r2SCAN predicts that orthorhombic Mn3SnN (space group Cmcm, #63) (remark: doubtful: it relaxed to a cell whose proportions differ from the given one's by over 8%) has a net magnetization of 2.09 μ_B/atom. When Mn3SnN (perovskite, Pm-3m) is measured, the saturation moment per atom is 0.396 μB (ferromagnetic, per Mn atom).

HSE06@PBE gives a (0 1 0)-oriented monoclinic barium disulfide surface (space group C2/c, #15) (7.0 Å slab) a calculated energy gap of 2.23 eV. As measured, BaS2 (C2/c) has a band gap of 2.72 eV (nanostructure, diffuse reflectance).

LDA gives monoclinic Ir2AuZn3 (space group C2/m, #12) an electronic density of states near the Fermi level (within about 0.4 eV) of 0.237 states/eV per atom.

r2SCAN gives Bi substituting for Sn in LaPt3Sn (space group P2) (1 in 6) an electronic density of states near the Fermi level (within about 0.4 eV) of 0.406 states/eV per atom.

HSE12s predicts that Hf substituting for Ta in TaIr2Cu (space group P4/mmm) (1 in 8) has an electronic density of states near the Fermi level (within about 0.4 eV) of 0.133 states/eV per atom.

LDA predicts that triclinic ordered NiBr1.25Cl0.75 (space group P1, #1) (remark: doubtful: it includes the strain energy of another functional's geometry) has an alloy formation enthalpy from the P21/c parent compounds NiCl2 and NiBr2 of 2.225 meV per atom.

MACE-MPA-0 (machine-learned potential) gives monoclinic ordered Cd0.2Mg0.4Zn0.4O (space group C2, #5) a Hill shear modulus of 35.99 GPa, a Young's modulus E in the Hill approximation of 97.13 GPa, a highest Γ-point phonon frequency of the simulation cell of 497.2 cm-1, an alloy formation enthalpy from the I-4 parent compounds CdZn4O5 and CdMg4O5 of -6.156 meV per atom, a Poisson's ratio from the Hill-averaged bulk and shear moduli of 0.349 and a speed of sound (longitudinal, polycrystalline) of 5.738 km s⁻¹.

revM06 predicts that a Ce_La center in tetragonal BaLa2ZnS5 (space group I4/mcm, #140) (1/8 substitution) (remark: doubtful) has a calculated maximum gap around the Fermi energy of 3.611 eV and a calculated HOMO-LUMO energy gap ΔEHL of 3.611 eV.

PBEsol gives monoclinic Ba2ZnSi2O7 (space group C2/c, #15) (remark: doubtful: it includes the strain energy of another functional's geometry) an enthalpy of formation of -2.82 eV atom⁻¹.

r2SCAN predicts that tetragonal LaRuFeSi2 (space group I-4m2, #119) has an average volume per atom of 17.1 Å³ per atom.

LDA gives a (0 0 1)-oriented monoclinic ordered Ga0.5Al0.5Cl2 surface (space group P21/c, #14) (14.1 Å slab) a valence band maximum below the vacuum level of 7.32 eV.

r2SCAN gives orthorhombic BeHg3TeS3 (space group Amm2, #38) a mean interatomic distance between sulfur and its 4 nearest neighbouring atoms of 2.503 Å.

PBEsol predicts that a (0 0 1)-oriented tetragonal Ta2TiO6 surface (space group P42/mnm, #136) (8.9 Å slab) has an E_surf of 1.52 J m-2.

PET-MAD-S 1.6 (machine-learned potential) gives a neutral B_i center in hexagonal TaAl2C2 (space group P63/mmc, #194) (40 atoms per supercell, pure elements as reference) an E_form of 1.24 eV.

r2SCAN predicts that a (1 0 0)-oriented tetragonal Sc5Al3 surface (space group I4/mmm, #139) (8.7 Å slab) has an electronic density of states near the Fermi level (within about 0.2 eV) of 1.184 states/eV per atom.

rVV10 gives Sb substituting for Sn (next to 6 Se) in TaSn2SSe5 (space group P3m1) (1 in 8) an electronic density of states near the Fermi level (within about 0.4 eV) of 0.335 states/eV per atom.

PET-OMAD-S (machine-learned potential) gives a neutral Zn vacancy (4-fold site) in Ba2MgAu4Zn3 (space group P-4m2) (30-atom cell, from the pure elements) an E_form of 0.92 eV.

r2SCAN+SOC predicts that a neutral Au vacancy (8-fold site) in Ca4RhAu3 (space group R-3m) (32-atom cell, from the pure elements) (remark: doubtful) has an E_form of 1.18 eV.

HSE06 predicts that a (1 1 0)-oriented cubic ScZrPtPd surface (space group F-43m, #216) (7.0 Å slab) has a calculated energy gap of 0.00 eV.

r2SCAN predicts that trigonal Co8NiAg (space group P3m1, #156) has an a of 2.526 Å and a c-axis lattice parameter of 20.64 Å.

SG4 predicts that a (1 0 1)-oriented tetragonal Mg5Pd surface (space group P4/mmm, #123) (12.4 Å slab) has an electronic density of states near the Fermi level (within about 0.2 eV) of 0.392 states/eV per atom.

r2SCAN+rVV10 gives majindeite (Mg2Mo3O8) (remark: doubtful: it includes the strain energy of another functional's geometry) an enthalpy of formation of -2.46 eV atom⁻¹.

r2SCAN predicts that a neutral Cr vacancy in CrRu5Si4 (space group P4/mmm) (40-atom cell, from the pure elements) (remark: not the ground state) has an E_form of 1.44 eV.

mBEEF gives the (110) surface of Ti3Ni2 (space group P4/mmm) (8.4 Å film) an electronic density of states near the Fermi level (within about 0.2 eV) of 0.869 states/eV per atom.

PBEsol gives a neutral Ga_Sn center in monoclinic MgGaSnN3 (space group Cc, #9) (36 atoms per supercell, pure elements as reference) an E_form of 0.64 eV.

v2-sregTM gives a (0 1 0)-oriented orthorhombic Sr3SSe2 surface (space group Immm, #71) (9.2 Å slab) a valence band maximum below the vacuum level of 4.62 eV.

HSE12s predicts that a Re_Al center (6-fold site) in trigonal Cu2Al3 (space group P-3m1, #164) (1/18 substitution) has an electronic density of states near the Fermi level (within about 0.4 eV) of 0.249 states/eV per atom.

PBEsol predicts that Sn substituting for In in Au5InGe (space group P4/mmm) (1 in 4) has an energy of substitution of 0.27 eV.

LDA predicts that a (0 1 0)-oriented monoclinic ordered CaGa1.5Al0.5 surface (space group Cm, #8) (6.7 Å slab) (remark: doubtful) has an electronic density of states near the Fermi level (within about 0.2 eV) of 0.568 states/eV per atom.

PBEsol predicts that a neutral V_Na center (site 3 of 4) in triclinic Na4CoO4 (space group P-1, #2) (36-atom supercell) (remark: not the ground state) has a calculated HOMO-LUMO energy gap ΔEHL of 0.000 eV.

HSE12 gives a (1 0 0)-oriented tetragonal AgGa2AsSe2 surface (space group I-4m2, #119) (8.0 Å slab) a valence band maximum below the vacuum level of 4.94 eV.

PBEsol predicts that tetragonal ScNi2P2 (space group I4/mmm, #139) has a lowest optical phonon frequency at Γ (imaginary shown as negative) of 151.1 cm-1.